Task: estimate the HSE result for MoPAs (C2/m).
Answer: calculated bandgap 0.0 eV

Task: estimate the r²SCAN result for NaSrIrH6 (sodium strontium iridium hydride) (#156).
Answer: calculated bandgap 3.1 eV

Task: estimate the HISS result for the Ta-W-Ni compound TaW3Ni2 (#42).
Answer: calculated bandgap 0.0 eV

Task: estimate the HSE result for AgPS (#62) (+2.4% (001) biaxial strain).
Answer: calculated bandgap 0.8 eV

Q: What does LAK give for YAuO2 (yttrium gold oxide) (#166)?
A: The calculated bandgap is 3.2 eV.

Task: estimate the HSE result for the Ta-Zr compound TaZr2 (#139).
Answer: calculated bandgap 0.0 eV

Q: What does optPBE-vdW give for SnSi7 (tin silicide) (#146) (+1.5% (0001) biaxial strain)?
A: The calculated bandgap is 0.0 eV.

Task: estimate the HSE result for Ge3Sn (#12).
Answer: calculated bandgap 0.0 eV

Q: What does HISS give for Zr2AuB2 (Cmmm) (on the lattice of Ti2AuB2)?
A: The calculated bandgap is 0.0 eV.

Q: What does r²SCAN give for the Sc-Ni-Ga compound ScNiGa (#194)?
A: The calculated bandgap is 0.0 eV.

Q: What does GGA-PBEsol give for SnSi3 (tin silicide) (#59)?
A: The calculated bandgap is 0.2 eV.

Q: What does HSE12s give for the Ba-Bi compound Ba3Bi2 (#164)?
A: The calculated bandgap is 0.6 eV.

Q: What does HSE give for Mg3ZnSn2O8 (magnesium zinc tin oxide) (#164)?
A: The calculated bandgap is 3.2 eV.

Experimentally, CdP2 (P43212) has a band gap of 2.02 eV (single crystal, 293 K).
Q: What does HSE give for cadmium diphosphide (#98)?
A: The calculated bandgap is 1.4 eV.

Experiment gives Se (hexagonal selenium, P3121) at ambient pressure a band gap of 1.8 eV (quoted experimental value).
Task: estimate the HSE12 result for trigonal Se (P3121) (at 4 GPa).
Answer: calculated bandgap 1.2 eV

Q: What does HSE give for Al2Ga5P4As3 (#160)?
A: The calculated bandgap is 2.0 eV.